Computed values

Within PBE0@PBE, Y₃AlO₆ (R3, rhombohedral) (at a pressure of 9 GPa) is found to have a calculated smallest direct gap of 7.191 eV.
MgSnCl₆ (R3̄, rhombohedral) was studied in HSE06, where its calculated smallest direct gap equals 3.724 eV, its shear modulus (Hill average) equals 18.73 GPa, its Young's modulus (Hill average) equals 45.00 GPa, its elastic constant C11 equals 42.69 GPa, its elastic constant C12 equals 6.48 GPa and its elastic constant C13 equals 18.74 GPa.
C₃H₃BrN₂O₃ (P2₁/m, monoclinic) (+1% biaxial (100) strain at constant perpendicular cell length) was studied in HSEsol, where its calculated smallest direct gap equals 4.308 eV.
Within DD-r2SCANH, C₂₀H₈S₂ (P2₁/c, monoclinic) is found to have a calculated smallest direct gap of 3.087 eV.
Within PBEsol, Ca₃In₂O₆ (I4/mmm, tetragonal) (at a pressure of 6 GPa) is found to have a calculated smallest direct gap of 2.038 eV.
Within DSH, Na3TeF (Pm-3m) (+1% biaxial strain in the (001) plane) is found to have a calculated smallest direct gap of 4.070 eV.
C₁₆H₄₈Ge₄Al₂P₂ (P1̄, triclinic) was studied in DD-r2SCANH, where its calculated smallest direct gap equals 6.832 eV.
InSb₃S₂Te₄ (Pm, monoclinic) (ε_biax = -2% in the (001) plane) was studied in HSE06+D3, where its calculated smallest direct gap equals 0.996 eV, its energy relative to the unstrained cell equals 5.881 meV/atom and its mean in-plane stress, positive in tension equals -1.577 GPa.
Within HSE06+D3(BJ), C₆Cl₄S₄ (P2₁/c, monoclinic) (+2.4% uniaxial strain parallel to [001]) is found to have a calculated smallest direct gap of 2.022 eV, a hole mass (harmonic mean over directions) of 2.574 m_e, an energy relative to the unstrained cell of -0.016 meV/atom and a uniaxial stress, positive in tension of 0.073 GPa.
Within DD-r2SCANH, Mg₂CdZnS₄ (P3m1, trigonal) is found to have a calculated smallest direct gap of 3.695 eV.
Xe (Im-3m) (+2.4% shear strain between [001] and [110]) was studied in HSE06+D3, where its calculated smallest direct gap equals 7.353 eV, its energy relative to the unstrained cell equals 0.223 meV/atom and its shear stress equals 0.039 GPa. Experiment gives unstrained Xe (Fm-3m) a band gap of 9.28 eV (experimental value quoted from Haensel et al.).
Within MN12-SX, 2H-WTe2 (P63/mmc) (-1.5% uniaxial strain along [11-20]) is found to have a calculated smallest direct gap of 1.421 eV and a median energy of the optical transitions of 4.080 eV.
Within GW (G0W0 from r2SCAN), AgCNS (C2/c) is found to have a calculated smallest direct gap of 4.134 eV.
Within HISS+SOC, C₇H₃F₂As (P2₁/m, monoclinic) is found to have a calculated smallest direct gap of 3.494 eV.
Within PBE0, AlBN₂ (P3m1, trigonal) (ε_biax = +0.75% in the (0001) plane) is found to have a calculated smallest direct gap of 7.249 eV.
Ba₂LaTaO₆ (P2₁/c, monoclinic) (ε_biax = +1.2% in the (010) plane) was studied in HSE06, where its calculated smallest direct gap equals 5.152 eV, its energy relative to the unstrained cell equals 2.985 meV/atom and its mean in-plane stress, positive in tension equals 2.599 GPa.
LaY₂Sc₃O₉ (Cm, monoclinic) was studied in PBEsol, where its calculated smallest direct gap equals 3.418 eV.
Within HSE06+D3(BJ), C₅H₈N₄O₄ (Cc, monoclinic) (at a pressure of 2 GPa) is found to have a calculated smallest direct gap of 4.844 eV and a hole mass (harmonic mean over directions) of 2.836 m_e.
Mg₂MnN₃ (P1̄, triclinic) (under uniaxial strain of -3% in the [001] direction, other dimensions fixed) was studied in HSE06 (remark: doubtful: the k-points may have missed a band edge, or a crossing of bands), where its calculated smallest direct gap equals 2.092 eV.
Ba₅Se₄Te (I4/m, tetragonal) was studied in revPBE0, where its calculated smallest direct gap equals 3.544 eV.
Within HSE06, Sn₄ZnSe₂Te₃ (R3m, rhombohedral) (using the Sn₄CdSe₂Te₃ cell parameters) is found to have a calculated smallest direct gap of 0.712 eV.
Within GW (G0W0 from PBE), Au₂HgSiS₃Se (Cm, monoclinic) is found to have a calculated smallest direct gap of 0.862 eV.
Within HSE12s, BeCu₂GeS₄ (I4̄, tetragonal) (ε_biax = -1% in the (001) plane) is found to have a calculated smallest direct gap of 2.789 eV and a median energy of the optical transitions of 7.102 eV.
Within r²SCAN, carbon dioxide (CO₂) (Cc, monoclinic) is found to have a calculated smallest direct gap of 8.121 eV.